DFT results

monoclinic Cs2CuO3 (C2/c, #15) by DFT (r2SCAN) -> largest atomic magnetic moment 0.93 μB, saturation magnetic polarisation Js 0.24 T
orthorhombic NaAg2SI (Amm2, #38) by r2SCAN+rVV10 -> average volume per atom 23.9 A^3/atom
Th2SbTe4 (P42/nmc) by r2SCAN+rVV10 -> ΔEf -1.05 eV/atom
tetragonal SrAg2SiTe4 (I-42m, #121) by HSEsol -> average volume per atom 29.9 A^3/atom
cubic Rb2TlInCl6 (Fm-3m, #225) by r2SCAN+rVV10 -> density ρ 3.58 g/cm^3, energy above the lowest-energy combination of other phases 65 meV/atom, cohesive energy of the solid 3.20 eV/atom
tetragonal CsCo2O4 (I-4, #82) by r2SCAN+U -> largest atomic magnetic moment 2.86 μB, saturation magnetic polarisation Js 0.09 T, magnetic energy difference ΔE = E_other − EFM (lowest-energy other order) -466 meV per magnetic atom
rhombohedral SmYN2 (R-3m, #166) by hybrid DFT (HSE06) (remark: 4f levels left out) -> calculated band-gap energy 0.82 eV
Nd3NbO7 (Cmcm) by hybrid DFT (HSE06) (remark: 4f moments left out) -> net magnetization 0.00 Bohr magnetons per atom
Rb2Co2O5 (R32) by DFT (r2SCAN) -> largest atomic magnetic moment 2.64 μB, saturation magnetic polarisation Js 0.00 T, magnetic energy difference ΔE = E_other − EFM (lowest-energy other order) -578.5 meV per magnetic atom
monoclinic Mn3O2F2 (C2, #5) by r2SCAN+U -> ΔEf -2.32 eV/atom
SrB4O7 (Pmn21) by hybrid DFT (HSE06) -> calculated band-gap energy 9.18 eV [observed: optical gap = 10.33 eV (orthorhombic Pmn21, optical absorption edge)]
tetragonal NaTi2SbO6 (P4mm, #99) by r2SCAN+U -> net magnetization 0.00 Bohr magnetons per atom
Eu2PI (R-3m) by DFT (r2SCAN) -> average volume per atom 31.9 A^3/atom [observed: volume = 32.98 Å³/atom (diffraction)]
Th3Ni3Sb4 (I-43d) by DFT (PBE) -> average volume per atom 22.4 A^3/atom
cubic ScNi3B (Pm-3m, #221) by DFT (PBE) -> ΔEf -0.43 eV/atom
tetragonal Be9Al2As8 (P-4, #81) by diffusion Monte Carlo on cohesion (with LDA's fixed nodes) -> diffusion Monte Carlo cohesive energy 3.39 eV/atom